Task: estimate the Stillinger-Weber (force field) result for Cd3ZnS4 in P3m1.
Answer: volume per atom 23.4 Å3/atom

Task: estimate the LDA result for rhombohedral SrCaTe2 in R-3m.
Answer: volume per atom 32.5 Å3/atom

Experiment gives AlAs (F-43m) a volume of 22.67 Å³/atom (diffraction).
Task: estimate the PBE result for AlAs.
Answer: volume per atom 23.6 Å3/atom

Q: What does PBE+U give for orthorhombic LiYMnO4 in Pnma?
A: The volume per atom is 13.0 Å3/atom.

Task: estimate the PBE+D3(BJ) result for trigonal GeSSe in P3m1.
Answer: volume per atom 20.8 Å3/atom

When ZrSi (Cmcm) is measured, the volume is 17.49 Å³/atom (diffraction).
Q: What does PBE give for ZrSi in Cmmm?
A: The volume per atom is 18.2 Å3/atom.

Task: estimate the PBEsol result for trigonal Cd2SSe in P3m1.
Answer: volume per atom 26.3 Å3/atom

Task: estimate the EAM (force field) result for L11 NiCu.
Answer: volume per atom 11.4 Å3/atom

Task: estimate the PBEsol result for TaRu2Ag in Fm-3m.
Answer: volume per atom 15.2 Å3/atom

Task: estimate the MACE-MPA-0 (machine-learned potential) result for ScNbO2 in R-3m.
Answer: volume per atom 11.3 Å3/atom

Task: estimate the PW91 result for tetragonal HfV2WN2 in P4mm.
Answer: volume per atom 11.9 Å3/atom

Task: estimate the PBE result for tetragonal Sr2GaNbO6 in P4/mmm.
Answer: volume per atom 13.0 Å3/atom

Q: What does MACE-MPA-0 (machine-learned potential) give for Cd4HgSe5 in I-4?
A: The volume per atom is 30.5 Å3/atom.

Q: What does PET-OMAD-S (machine-learned potential) give for orthorhombic NbWMo2Ge8 in Pmmm?
A: The volume per atom is 15.1 Å3/atom.

Q: What does PET-OMat-S (machine-learned potential) give for trigonal K2BiAsSnS6 in P3 (biaxially strained by +3% in the (0001) plane)?
A: The volume per atom is 29.1 Å3/atom.

Experimentally, Ni (Fm-3m) has a volume of 10.94 Å³/atom (diffraction).
Task: estimate the PBE result for Ni in Fm-3m.
Answer: volume per atom 10.9 Å3/atom

Q: What does SevenNet-l3i5 (machine-learned potential) give for CuPt-ordered GaAlAs2 in R3m (-0.75% uniaxial strain along [0001])?
A: The volume per atom is 23.6 Å3/atom.

Task: estimate the vdW-DF-cx result for rhombohedral Sc2InGaS6 in R3.
Answer: volume per atom 20.7 Å3/atom

Q: What does MACE-MPA-0 (machine-learned potential) give for tetragonal Ba2SnPbO6 in P4/mmm?
A: The volume per atom is 15.6 Å3/atom.

Task: estimate the PBE+D3(BJ) result for NbW2MoSe8 in Imm2 (+0.75% biaxial strain in the (010) plane).
Answer: volume per atom 20.3 Å3/atom

Q: What does LDA give for monoclinic CoPdGe2 in P21?
A: The volume per atom is 13.5 Å3/atom.

Task: estimate the LDA result for rhombohedral InAlPAs in R3m (biaxially strained by -0.5% in the (0001) plane).
Answer: volume per atom 23.4 Å3/atom

Task: estimate the r2SCAN result for monoclinic NbTi3O8 in C2/m (biaxially strained by +2.4% in the (100) plane).
Answer: volume per atom 11.0 Å3/atom

Q: What does r2SCAN give for trigonal Cu2InGaO4 in P-3m1?
A: The volume per atom is 12.3 Å3/atom.